Calculated properties

formula & symmetry & case & theory & result & expt. \\
\hline
Li3Fe2O5 & Cc, #9 & - & r²SCAN+U & formation enthalpy -1.9 eV per atom & - \\
AsSe2 & P21 & - & r²SCAN+rVV10 & calculated density 5.10 g/cm³; energy above the lowest-energy combination of other phases 21 meV per atom; crystal binding energy relative to isolated atoms 2.91 eV per atom & - \\
Mg3Pd2In5 & R-3m, #166 & NSP calculation & r2SCAN & calculated density 5.88 g/cm³; crystal binding energy relative to isolated atoms 2.75 eV per atom; DOS at EF 0.469 per eV per atom & - \\
Ag2Zn3SiAs4 & Pbca, #61 & - & r²SCAN+rVV10 & volume per atom 20 Å3/atom & - \\
MnFe & P4/mmm & - & r2SCAN & calculated density 7.25 g/cm³; crystal binding energy relative to isolated atoms 3.89 eV per atom; DOS at EF 0.415 per eV per atom & - \\
SnGe2 & P42/ncm, #138 & - & r2SCAN & theoretical E_gap 0.0 eV & - \\
Lu2B4O9 & C2 & - & DD-r²SCANH with spin-orbit coupling & bandgap difference (lowest direct − fundamental, DD-r2SCANH) 0.26 eV & - \\
FeGe2 & C2/m, #12 & - & r2SCAN & formation enthalpy 0.2 eV per atom & - \\
Re3HSe4 & C2/m, #12 & - & r²SCAN+rVV10 & bulk modulus K 52 GPa & - \\
Zn3Mn5O8 & R-3m, #166 & - & r²SCAN+U & volume per atom 11 Å3/atom & - \\
Mg4Hf3VN8 & R-3m, #166 & - & r2SCAN & calculated density 7.66 g/cm³; energy above the lowest-energy combination of other phases 66 meV per atom; crystal binding energy relative to isolated atoms 5.80 eV per atom; DOS at EF 0.06 per eV per atom & - \\
FeWO3F3 & R3, #146 & - & r²SCAN+U+rVV10 & total magnetic moment per atom 0.0 Bohr magnetons per atom & - \\
Sc4Ni2In3Si & Amm2, #38 & - & r2SCAN & calculated density 5.79 g/cm³; energy above the lowest-energy combination of other phases 70 meV per atom; crystal binding energy relative to isolated atoms 4.33 eV per atom; DOS at EF 0.56 per eV per atom & - \\
Cu2RhTiO6 & P-1, #2 & - & r2SCAN & maximum atomic magnetic moment μ_max 0.66 μ_B; volume magnetization μ0M 0.09 T; magnitude of the spin polarization at the Fermi level 47 %; energy advantage of parallel spin alignment over the best alternative arrangement -33.4 meV per magnetic atom & - \\
Nb3Te4 & P63/m & - & r²SCAN+rVV10 & volume per atom 26 Å3/atom & volume = 25.69 Å³/atom (diffraction) \\
Ni2MoO6 & P-1 & - & r²SCAN+U & maximum atomic magnetic moment μ_max 1.64 μ_B; volume magnetization μ0M 0.00 T; energy advantage of parallel spin alignment over the best alternative arrangement -14 meV per magnetic atom & - \\
YCoAl4 & Cmcm, #63 & - & r2SCAN & volume per atom 17 Å3/atom & - \\
CuFe2O4 & P-1 & - & r²SCAN+U & theoretical direct band gap 2.02 eV & - \\
G-phase MnAl12 & - & - & r2SCAN & maximum atomic magnetic moment μ_max 2.09 μ_B; volume magnetization μ0M 0.00 T; magnitude of the spin polarization at the Fermi level 0.00 %; energy advantage of parallel spin alignment over the best alternative arrangement -97 meV per magnetic atom & - \\
Co3WN5 & Cm & - & r2SCAN & calculated density 7.49 g/cm³; energy above the lowest-energy combination of other phases 154 meV per atom; crystal binding energy relative to isolated atoms 5.13 eV per atom; DOS at EF 0.27 per eV per atom & - \\
CrAg & P4/mmm, #123 & - & r2SCAN & calculated density 8.15 g/cm³; energy above the lowest-energy combination of other phases 197 meV per atom; crystal binding energy relative to isolated atoms 2.98 eV per atom; DOS at EF 0.18 per eV per atom & - \\
V3CrB6 & Amm2, #38 & - & r2SCAN & calculated density 5.54 g/cm³; energy above the lowest-energy combination of other phases 2 meV per atom; crystal binding energy relative to isolated atoms 6.19 eV per atom; DOS at EF 0.41 per eV per atom & - \\
(KrF2)(ClF5) & P212121, #19 & - & r²SCAN+rVV10 & volume per atom 15 Å3/atom & - \\
Sr4Nb5O15 & C2/m, #12 & - & PBEsol+DMFT at 600 K & DMFT magnetic-ion character of the band-edge states (lesser of the two edge values, 0 if there is no gap or a broad band defines it) 0.00 % & - \\